Computed values

Compound  Symmetry  Case  experiment  Method  Electron affinity [eV]
Ga3Al2P5(11-20) surface  R3m, No. 160  7.8 Å film  -  PBE  4.2
ferroelectric LiTaO3(11-20) surface  R3c, No. 161  10.4 Å film  -  HSE06@PBE  2.5
LiAlF4(110) surface  P-43m, No. 215  5.9 Å film  -  HSE06@PBE  2.6
rutile-type ZrO2(100) surface  -  9.7 Å film  ZrO2 (phase not stated): electron affinity = 2.4 eV  r2SCAN  3.4
InI(001) surface  Cmcm, No. 63  7.0 Å film  -  r2SCAN  3.3
PbZrBr6  P312, No. 149  freestanding sheet, 1 layer  -  rev-vdW-DF2  4.4
BiSb3Se6  -  neutral bismuth-on-antimony antisite (site 1 of 3) in a sheet, 20-atom cell  -  PBE  4.8
NaZnSb  P4/nmm  (100) surface, 8.8 Å film  -  r2SCAN  3.1
Cd2SeTe(11-20) surface  P3m1, No. 156  9.1 Å film  -  revPBE  4.0
Hf3ZrS5Se3  Pm, No. 6  freestanding sheet, 1 layer  -  r2SCAN+rVV10  5.2
ZrTiO4(001) surface  P2/c, No. 13  7.6 Å film  -  HSE06  3.0
MgZn4Te5(11-20) surface  R3m, No. 160  8.7 Å film  -  r2SCAN  3.1
Ga2Al3As5(11-20) surface  R3m, No. 160  8.1 Å film  -  LAK  3.9
GaTe  -  freestanding sheet  -  WC  3.6
NaTaN2(11-20) surface  R-3m, No. 166  7.8 Å film  -  r2SCAN  2.7
BiSbSeTe2  -  freestanding sheet  -  vdW-DF-cx  4.6
Sn2STe  Cm  (010) surface, 8.5 Å film  -  PBE  3.8
SnSiO4(100) surface  P-421m, No. 113  6.7 Å film  -  HSE06@PBE  5.4
GaAl5N6(10-10) surface  P31m, No. 157  4.7 Å film  -  PBE  3.5
SnSSe  P21/m, No. 11  freestanding sheet, 1 layer  -  PBEsol+D3(BJ)  5.1
SnSe2(110) surface  I-42d, No. 122  8.9 Å film  SnSe2 (P-3m1): electron affinity = 5.18 eV (n-type)  PW91  4.9
Pb2SnSe3(11-20) surface  P-3m1, No. 164  8.5 Å film  -  PBEsol  3.7
Zn2SSe(11-20) surface  P3m1, No. 156  3.9 Å film  -  PBE+D3(BJ)  2.9
orthorhombic GeSe  -  freestanding sheet, 1 layer  GeSe (Pnma): electron affinity = 4.27 eV (ionisation energy less the band gap)  HSE06@PBE  3.1